DFT results

| formula | symmetry | system | method | remark | volume [Å³/atom] | experiment |
|---|---|---|---|---|---|---|
| tetragonal perovskite PbTiO3 | - | +0.75% uniaxial deformation along [110] | PET-OMat-S+D3(BJ) (machine-learned potential) | doubtful: it relaxed to a cell whose proportions differ from the given one's by over 8% | 12.8 | unstrained PbTiO3 (P4mm): volume = 12.67 Å³/atom (158 K, diffraction) |
| MgGeN2 | P3m1 | at 2 GPa | PET-OMat-S (machine-learned potential) | - | 12.1 | - |
| alpha-Hf | - | - | PBE | - | 22.6 | volume = 22.35 Å³/atom (diffraction) |
| TlAlH4 | I4/mcm | - | CHGNet 0.3.0 (machine-learned potential) | - | 11.7 | - |
| calcite-type InBO3 | - | (10-10) biaxial strain, ε = -4.5% | PBEsol | - | 10.0 | unstrained InBO3 (R-3c): volume = 10.36 Å³/atom (296 K, diffraction) |
| tetragonal CsO2 | - | under 2 GPa | revPBE | - | 23.7 | CsO2 (I4/mmm) at ambient pressure: volume = 24.55 Å³/atom (diffraction) |
| InSb | P63/mmc | - | PET-OMat-S (machine-learned potential) | - | 29.6 | InSb (F-43m): volume = 33.98 Å³/atom (diffraction) |
| WSeO6 | P4/mmm | - | PBEsol | - | 13.1 | - |